Computed values

We ran HSE06@PBE on the (010) surface of CdPbO2 (space group P21/m) (8.0 Å film) and found that its calculated energy gap is 3.14 eV.
When ordered NbS0.75SeTe0.25 (space group Cm) is calculated with DFT-LDA, the calculated energy gap is 0.00 eV.
As measured, GeSe (Pnma) has a band gap of 1.26 eV (nanostructure, 4 layers, diffuse reflectance). When an atomically thin sheet of alpha-GeSe (space group Pnma) (5 ML) is calculated with HSE, the calculated energy gap is 1.26 eV.
When an atomically thin sheet of ordered Hf0.25Zr0.75Se2 (space group P-3m1) (2 ML) is calculated with rev-vdW-DF2, the calculated energy gap is 0.28 eV.
Measurements on bulk Na1 Sb1 Te2 (alloy, Fm-3m) find a band gap of 0.47 eV. We ran PBE0@PBE on a (11-20) slab of Na1 Sb1 Te2 (space group R-3m) (film 8.7 angstroms in thickness) and found that its calculated energy gap is 1.99 eV.
We ran GGA-PBEsol on Sr2Pd3AuGe4 (space group C222) and found that its calculated energy gap is 0.00 eV.
When the (010) surface of Al3NPSb (space group Cm) (7.3 Å film) is calculated with r2SCAN+D3(BJ), the calculated energy gap is 1.43 eV.
We ran DFT-LDA on an atomically thin sheet of ordered Sn0.5Ge0.5Se0.5Te0.5 (space group Pm) (1L nanosheet) and found that its calculated energy gap is 0.56 eV.